Computed values

formula, space group, system, functional, remark, result, experiment
Heusler MnRh2Al(110) slab, -, 4.2 Å thick, r2SCAN+rVV10, doubtful, spin polarisation near the Fermi level 27.14 %, -
Ti3Ru, Fm-3m, "point defect W_Ti (next to 4 Ru and 4 Ti), substitution level 1/24", PBEsol, -, spin polarisation near the Fermi level -0.16 %, -
BaRhF6, R-3m, "point defect Cl_F, substitution level 1/18", LDA, doubtful: the smearing may have much effect on the result, spin polarisation near the Fermi level -33.12 %; total spin moment m_s of the cell 2.489 μ_B; maximum atom-resolved spin moment 0.593 μ_B, -
CuFe2S3, Pnma, "neutral point defect H_i, 24-atom simulation cell", r²SCAN, doubtful, spin polarisation near the Fermi level -2.48 %; total spin moment m_s of the cell 1.919 μ_B; maximum atom-resolved spin moment 2.786 μ_B, -
Co4CuGa5(110) slab, P4/mmm, 4.0 Å thick, r²SCAN, doubtful, spin polarisation near the Fermi level -50.46 %, -
LiSr4Fe3O12, Im-3m, "neutral point defect v_Sr, 40-atom simulation cell", HSE06, doubtful, spin polarisation near the Fermi level -66.50 %, -
Fe3Pt2Ni5(110) slab, P4/mmm, 3.7 Å thick, PBEsol, -, spin polarisation near the Fermi level -56.00 %; maximum atom-resolved spin moment 3.112 μ_B, -
Cr2AlC, R-3m, "point defect Sn_Al, substitution level 1/7", PBEsol, "doubtful: the average over energy may be far from the value at the Fermi level itself, and can even change the other way", spin polarisation near the Fermi level -11.99 %, -
TbNi2P2, I4/mmm, "(100) surface, 7.7 Å film", HSE06, -, spin polarisation near the Fermi level -11.23 %; maximum atom-resolved spin moment 6.076 μ_B, -
Zr5Fe4Co, P4/mmm, "(110) surface, 8.8 Å film", r2SCAN+rVV10, doubtful, spin polarisation near the Fermi level -31.31 %, -
UNi2, P63/mmc, -, PBEsol, -, spin polarisation near the Fermi level 24.47 %; maximum atom-resolved spin moment 1.055 μ_B, -
Zr7TiCo2Ag6, I4mm, -, r²SCAN, "doubtful: the cells may be in different spin or electronic states, so their differences needn't come from the stated change", spin polarisation near the Fermi level 3.99 %; energy relative to the composition-weighted average of Ti4CoAg3 and Zr4CoAg3 in their P4/mmm forms -0.344 meV/atom, -
Co2Cu5(100) slab, Immm, 3.7 Å thick, r²SCAN, doubtful, spin polarisation near the Fermi level -36.43 %, -
Hf3TaFe4, P4/mmm, "(110) surface, 6.5 Å film", PBEsol, doubtful, spin polarisation near the Fermi level -37.41 %, -
Zr3Co2Zn, P4/mmm, "neutral Zn vacancy, 24-atom cell", HISS, -, spin polarisation near the Fermi level 41.97 %; maximum atom-resolved spin moment 1.817 μ_B, -
GdCr2Si2, I4/mmm, "(100) surface, 3.8 Å film", PBEsol, doubtful, spin polarisation near the Fermi level 2.02 %, -
TaCo2Al, Fm-3m, -, r²SCAN, doubtful, spin polarisation near the Fermi level 98.21 %, -
CePd2Si2, I4/mmm, -, PBEsol, -, spin polarisation near the Fermi level 24.27 %; maximum atom-resolved spin moment 0.262 μ_B, "ordered moment = 0.7 μB (tetragonal ThCr2Si2 type, for Ce, neutron scattering)"
Ba2MnZn2As2O2, I4/mmm, "neutral point defect v_As, 36-atom simulation cell", PBEsol, doubtful, spin polarisation near the Fermi level -28.85 %, -
Zr3VTe8, R-3m, "freestanding sheet, 2-layer", r²SCAN, "doubtful: the cells may be in different spin or electronic states, so their differences needn't come from the stated change", spin polarisation near the Fermi level 65.81 %; maximum atom-resolved spin moment 1.985 μ_B, -
NaCl-type GdP(110) slab, -, 10.0 Å thick, r²SCAN, doubtful, spin polarisation near the Fermi level 48.27 %, -
Cu3V2O8, P-1, "Hf substituting for V, 1 in 4", PBEsol, doubtful: two programs disagree under PBEsol, spin polarisation near the Fermi level -22.16 %; total spin moment m_s of the cell 3.029 μ_B, -
Fe5PtPdNi3(010) slab, Amm2, 5.4 Å thick, PBEsol, doubtful, spin polarisation near the Fermi level -66.02 %, -
CoCu8(001) slab, I4/mmm, 5.3 Å thick, PBEsol, -, spin polarisation near the Fermi level -41.25 %; maximum atom-resolved spin moment 1.661 μ_B, -